TiPtO4 (space group I41md) | DFT (r2SCAN) | electron effective mass: 0.96 m_e
α-CuGaO2, +1.6% uniaxial strain along [0001], other dimensions held | mTASK | computed smallest direct gap: 2.441 eV [experiment: CuGaO2 (Pna21): optical gap 1.47 eV (at an unstated temperature, by diffuse reflectance, on a powder)]
InAl3N3As (space group Pm) | DFT (PBEsol) | density of states within about 0.2 eV of the Fermi level: 0.079 states/eV per atom | shear modulus (Hill average): 59.14 GPa | Young's modulus (Hill average): 154.4 GPa | Poisson's ratio (Hill average): 0.305 | Vickers hardness (empirical estimate): 8.929 GPa | longitudinal speed of sound in a polycrystal: 6.778 km/s
MgZn5S4Se2 (space group P3m1), -1% biaxial strain in the (0001) plane | DFT (r2SCAN) | energy relative to the unstrained cell: 1.868 meV/atom | mean in-plane stress, positive in tension: -1.440 GPa
YIrH6 (space group R-3m) | DFT (LDA) | bulk modulus: 95 GPa
Rb2NaP (space group P63/mmc), -0.75% biaxial strain in the (0001) plane | DFT (r2SCAN) | lowest optical phonon at the zone centre (negative if imaginary): 50.94 cm⁻¹
CsCl-type ZrCo | DFT (r2SCAN) (remark: not the ground state) | density of states within about 0.2 eV of the Fermi level: 0.540 states/eV per atom | mean Fermi velocity: 5.314 10⁵ m/s | spin polarisation near the Fermi level: 57.37 % | largest spin moment on one atom: 1.479 μB
Ta3Ir (space group Pm-3n) | BEEF-vdW | Poisson's ratio (Hill average): 0.278 | longitudinal speed of sound in a polycrystal: 4.824 km/s | transverse speed of sound in a polycrystal: 2.674 km/s | elastic Debye temperature: 342.9 K
TiS2 (space group Cm) | rVV10 | density of states within about 0.4 eV of the Fermi level: 0.645 states/eV per atom | highest zone-centre vibration of the computed cell: 383.1 cm⁻¹
ordered CdS0.6Se0.4 (space group I-4m2), +1% uniaxial strain along [001] | hybrid DFT (HSE06) (remark: without LO-TO splitting) | highest zone-center phonon: 284 cm-1
Zr3Co6Al2In (space group Immm) | DFT (PBEsol) | energy of mixing from ZrCo2Al and ZrCo2In in the Fm-3m structure: 2.228 meV/atom | Poisson's ratio (Hill average): 0.292 | longitudinal speed of sound in a polycrystal: 6.024 km/s | transverse speed of sound in a polycrystal: 3.266 km/s | elastic Debye temperature: 451.1 K
SrCaNI (space group R3m) | DFT (r2SCAN) (remark: without LO-TO splitting) | highest zone-center phonon: 372 cm-1
ZrNiGe (space group Pnma) | vdW-DF2 | density of states within about 0.4 eV of the Fermi level: 0.496 states/eV per atom
Y4PAsBiSb (space group P2/m) | rev-vdW-DF2 | density of states within about 0.2 eV of the Fermi level: 0.163 states/eV per atom
ordered SrBr1.75Cl0.25 (space group Pm) | DFT (PBEsol) | formation energy: -2.32 eV/atom
LaNiSb2 (space group P4/nmm), +1% biaxial strain in the (110) plane, other dimensions held | DFT (r2SCAN) | mean distance to the nearest neighbour: 2.885 Å | shortest distance from La to its first shell of neighbours: 3.319 Å | longest distance from La to its first shell of neighbours: 3.708 Å
Mo3Al2Cu3 (space group P-4m2) | hybrid DFT (HSE06) | volume: 14.0 Å³/atom
ordered Ga0.2Al0.8N (space group I-4), at 2.5 GPa | DFT (r2SCAN) | computed band gap: 3.97 eV
RuCoPbO6 (space group P312), at 2 GPa | DFT (PBEsol) | volume: 11.8 Å³/atom
ordered Sc0.25Al0.75N (space group Amm2), at 2 GPa | DD-PBE0 | computed band gap: 4.33 eV
Mg2Cd2Se3Te (space group Pm) | evGW@r2SCAN | computed smallest direct gap: 2.582 eV
CsRbSr2Bi2 (space group P4mm) | LAK | volume: 51.0 Å³/atom
CeTeH (space group P63/mmc) | DFT (LDA) | density of states within about 0.2 eV of the Fermi level: 2.648 states/eV per atom | spin polarisation near the Fermi level: 90.54 % | largest spin moment on one atom: 0.894 μB
Ni3Ag (space group Pm-3m) | DFT (PBEsol) | lowest optical phonon at the zone centre (negative if imaginary): 145.0 cm⁻¹
In2GaAs2Sb (space group P3m1), -1.6% uniaxial strain along [0001] | DFT (PBEsol) | volume: 28.2 Å³/atom
Ag2CuAl (space group Pmmm) | AM05 | computed band gap: 0.00 eV
La3YP4 (space group Pm-3m) | PET-OMAD-S (machine-learned potential) | formation energy: -1.45 eV/atom
HfZr3CN3 (space group Pm-3m) | DFT (PBEsol) | formation energy: -1.74 eV/atom
MgZr2Rh (space group P4mm), +1.5% uniaxial strain along [110], other dimensions held | DFT (PBEsol) | density of states within about 0.2 eV of the Fermi level: 0.499 states/eV per atom | mean Fermi velocity: 4.001 10⁵ m/s | energy relative to the unstrained cell: 2.318 meV/atom | uniaxial stress, positive in tension: 2.564 GPa
K4Na3LiS2Se2 (space group Fmm2) | PET-OMAD-S (machine-learned potential) | transverse speed of sound in a polycrystal: 2.340 km/s | elastic Debye temperature: 261.8 K
CuGa3P2S2 (space group P-4m2) | DFT (r2SCAN) | electron effective mass: 0.17 m_e
CsGaPH (space group P3m1) | DFT (LDA) | formation energy: -0.43 eV/atom